Computed values

Ag1−xRhx (x = 0.746) in Fm-3m, disordered solid solution by r2SCAN -> average volume per atom 14.5 Å³/atom
rhombohedral Ba2AuAl in R3m by r2SCAN+rVV10 -> average volume per atom 40.0 Å³/atom
Nb3Te0.5Bi0.5 in Pm-3n, disordered solid solution by r2SCAN -> average volume per atom 18.7 Å³/atom
Ga0.867Mn0.133Sb in F-43m, random alloy by r2SCAN+rVV10 -> average volume per atom 28.6 Å³/atom
rock salt zirconium(IV) carbide in Fm-3m by r2SCAN -> average volume per atom 13.1 Å³/atom [experiment: volume = 12.98 Å³/atom (298 K, diffraction)]
monoclinic Ca2Zn2Bi3 in C2/m by r2SCAN+rVV10 -> average volume per atom 27.6 Å³/atom
Ge0.867Mg0.133Te in R3m, random alloy by r2SCAN+rVV10 -> average volume per atom 27.0 Å³/atom
β-germanium disulphide by r2SCAN+rVV10 -> average volume per atom 25.8 Å³/atom [experiment: volume = 25.78 Å³/atom (diffraction)]
Dy6Mn23 in Fm-3m by r2SCAN -> average volume per atom 17.7 Å³/atom
Gd0.75Bi0.25VO4 in I41/amd, random alloy by r2SCAN -> average volume per atom 13.9 Å³/atom
Sr3V0.25Ti1.75O7 in I4/mmm, disordered solid solution by r2SCAN+U -> average volume per atom 12.9 Å³/atom
Ti0.95Zr0.05O2 in Pbca, random alloy by r2SCAN -> average volume per atom 10.8 Å³/atom
(AlxLu1−x)2O3 (x = 0.979) in R-3c, disordered solid solution by r2SCAN -> average volume per atom 8.6 Å³/atom
Sr3V0.5Ru1.5O7 in I4/mmm, disordered solid solution by r2SCAN+U -> average volume per atom 13.0 Å³/atom
ZrxTh1−xGe2 (x = 0.75) in Cmcm, disordered solid solution by r2SCAN -> average volume per atom 19.7 Å³/atom
cubic CaAuSn in F-43m by r2SCAN -> average volume per atom 26.0 Å³/atom [experiment: CaAuSn (Pnma): volume = 23.54 Å³/atom (diffraction)]
monoclinic Al2Te5 in C2/m by r2SCAN+rVV10 -> average volume per atom 32.5 Å³/atom
monoclinic Ba2VO4 in P21/c by r2SCAN+U -> average volume per atom 17.3 Å³/atom
hexagonal TiCrC in P-62m by r2SCAN -> average volume per atom 10.2 Å³/atom
orthorhombic SrNb8O14 in Pbam by r2SCAN -> average volume per atom 12.3 Å³/atom [experiment: volume = 12.34 Å³/atom (diffraction)]
Ge0.257Sr0.743Te in Fm-3m, random alloy by r2SCAN+rVV10 -> average volume per atom 35.1 Å³/atom
FexSn1−xPt3 (x = 0.5) in Pm-3m, disordered solid solution by r2SCAN -> average volume per atom 15.5 Å³/atom
monoclinic BaSr3Pd2 in C2/m by r2SCAN+rVV10 -> average volume per atom 37.7 Å³/atom
(ScxGd1−x)2O3 (x = 0.625) in Ia-3, disordered solid solution by r2SCAN -> average volume per atom 13.3 Å³/atom